DFT results

ZrCuGa [Imm2], neutral Ga vacancy defect (Vac_{Ga}), 24-atom host supercell, chemical potentials taken from the elemental phases by r2SCAN → defect formation energy 3.1 eV
trirutile-type MgBi₂O₆(001) slab, 9.8 Å thin film by HISS+SOC → theoretical minimum direct band gap 2.845 eV; vs experiment: bulk MgBi2O6 (trirutile, P42/mnm): band gap 1.66 eV (powder, UV-Vis diffuse reflectance)